Computed values

Crystal & Symmetry & System & Method & Theoretical band gap [eV] & measured \\
\hline
cubic zirconium dioxide & - & - & DFT (PBE) & 3.29 & band gap 5.8 eV (cubic fluorite, indirect) \\
h-boron nitride & P6$_3$/mmc & ε$_{biax}$ = -2.25% in the (0001) plane & r2SCAN meta-GGA & 4.29 & unstrained BN (hexagonal, P63/mmc): band gap 5.97 eV (single crystal) \\
BaPbZr$_2$O$_6$ & Pmm2 & uniaxial strain ε = -1.6% along [001] & DFT (PBEsol) & 3.31 & - \\
La$_3$AgGeS$_7$ & P6$_3$ & - & HSE06@PBE & 3.41 & band gap 2.5 eV (hexagonal) \\
RbBe$_2$BO$_3$F$_2$ & R32 & uniaxial strain ε = -3% along [0001] & HSE06@PBE & 8.09 & unstrained RbBe2BO3F2 (R32): optical gap 8.18 eV (UV absorption edge) \\
Pb2ScTaO6 & Pmm2 & - & GW (G0W0 from PBE) & 3.39 & - \\
anatase hafnia & - & -3% equibiaxial strain in (001), other strain components zero & DFT (PBE) & 4.74 & unstrained HfO2 (amorphous): band gap 5.7 eV (electron energy loss spectroscopy) \\
Ge$_5$Si & Imm2 & ε$_{biax}$ = -0.5% in the (001) plane & r2SCAN0 & 1.80 & - \\